{"compound": "K2AlInSb2", "space_group": "P21/m", "system": "4 + 4 superlattice", "method": "r2SCAN meta-GGA", "electron band mass [m_e]": 0.21}
{"compound": "hexagonal Ti2GaO", "space_group": "P63/mmc", "method": "BEEF-vdW", "heat of formation [eV atom⁻¹]": -1.46}
{"compound": "CsMnBr3", "space_group": "P63/mmc", "method": "DD-r²SCANH", "remark": "not the ground state", "total magnetic moment per atom [Bohr magnetons per atom]": 1.00}
{"compound": "CoAlGe", "space_group": "Pnma", "method": "BEEF-vdW", "atomic volume [A^3/atom]": 14.7}
{"compound": "CaTlSCl", "system": "free-standing 2D crystal, two monolayers in the same orientation, thallium above sulfur", "method": "HSE12s", "remark": "doubtful", "conduction band minimum below the vacuum level [eV]": 6.21}
{"compound": "CeAuGe", "space_group": "P63mc", "observed": "ordered moment 1.1 μB (for Ce, neutron powder diffraction)", "method": "HSE06 hybrid DFT", "average DOS within approximately ±0.4 eV of the Fermi level [states/eV per atom]": 0.338, "spin polarization near EF [%]": 19.29, "largest local spin magnetic moment μ_spin [Bohr magnetons]": 0.987}
{"compound": "rhombohedral VCo2Si3", "space_group": "R3m", "method": "r2SCAN meta-GGA", "unit cell dimension a [Å]": 3.743, "unit-cell edge length c [Å]": 19.07, "density [g cm⁻³]": 5.449, "average nearest-neighbor distance [Å]": 2.307, "average nearest-neighbor distance around Co (CN = 8) [Å]": 2.323}
{"compound": "InVO4", "space_group": "Cmcm", "method": "GGA-PBEsol", "remark": "doubtful", "reciprocal of the direction-averaged inverse hole effective mass [m_e]": 1.385}
{"compound": "tetragonal Co4Mn2GaSi", "space_group": "P4/mmm", "system": "1/1 SL", "method": "GGA-PBEsol", "heat of formation [eV atom⁻¹]": -0.38}
{"compound": "orthorhombic CoGe", "space_group": "Pnma", "method": "GGA-PBEsol", "heat of formation [eV atom⁻¹]": -0.28}
{"compound": "TaNi3", "space_group": "Pmmn", "method": "TM", "remark": "doubtful: it includes the strain energy of another functional's geometry", "heat of formation [eV atom⁻¹]": -0.34}
{"compound": "ZrGe", "space_group": "Pnma", "method": "HSE06 hybrid DFT", "atomic volume [A^3/atom]": 18.6}